Simulation summary

Ni3Fe in R-3m was studied in WC, where its net magnetization equals 1.10 μB/atom. When Ni3Fe (Pm-3m) is measured, the saturation moment per atom is 1.183 μB (magnetic induction). VC2 in P6/mmm (on the lattice of VB2) was studied in r2SCAN, where its net magnetization equals 0.29 μB/atom. cubic Cr2 Ni1 S4 in Fd3̄m was studied in LDA, where its net magnetization equals 0.59 μB/atom. Within PBEsol, cubic Cr2 Se4 Zn1 in Fd3̄m is found to have a net magnetization of 0.86 μB/atom. As measured, Cr2 Se4 Zn1 (Fd-3m) has a saturation moment per atom of 0.8571 μB (spinel, 2 K, magnetisation). Within PBEsol, tetragonal As1 Fe1 Li1 in P4/nmm (+1.5% strain applied along the [001] axis) is found to have a net magnetization of 0.11 μB/atom. V3As2Se3 in P-62m was studied in LDA, where its net magnetization equals 0.39 μB/atom. Within PBEsol, trigonal Mn1 O2 Zn1 in P3m1 (AFM stacking of FM (101̄0) layers) is found to have a net magnetization of 0.00 μB/atom. rhombohedral Mn3 N1 Sn1 in R3̄m ((0001) in-plane biaxial strain of +1%) was studied in LAK, where its net magnetization equals 0.00 μB/atom. In experiments on unstrained Mn3 N1 Sn1 (perovskite, Pm-3m), the saturation moment per atom is 0.396 μB (ferromagnetic, per Mn atom). Within HSEsol, tetragonal Fe1 Mn1 O6 Sr2 in P4/mmm ((100) in-plane biaxial strain of +1.6%) is found to have a net magnetization of 0.70 μB/atom. Within rVV10, cubic Co1 Fe2 Ni1 in Fm3̄m (at a pressure of 3 GPa) is found to have a net magnetization of 1.91 μB/atom. Within r2SCAN, orthorhombic Ca2 Ni2 O10 Ta3 in Fmm2 is found to have a net magnetization of 0.13 μB/atom. Within LDA, cubic Eu2 Hg1 In1 in Fm3̄m is found to have a net magnetization of 3.61 μB/atom.